Simulation summary

Calculations on SrReH9 (P63/mmc) with DFT-PBE yield an ε(0) of 14.9.
In the lab, unstrained KZnF3 (Pm-3m) shows a volume of 13.29 Å³/atom (diffraction). With PBE+D3, we obtain for cubic KZnF3 (uniaxially strained by -1% along [001]) an atomic volume of 14.0 Å³ per atom.
With LAK, we obtain for Nb2CN (No. 166) a density of electronic states g(E) within roughly 0.4 eV on either side of the Fermi level of 0.290 states/eV per atom.
Calculations on ordered Mg0.75Zn0.25O (No. 65) with DFT-PBE yield an atomic volume of 9.7 Å³ per atom.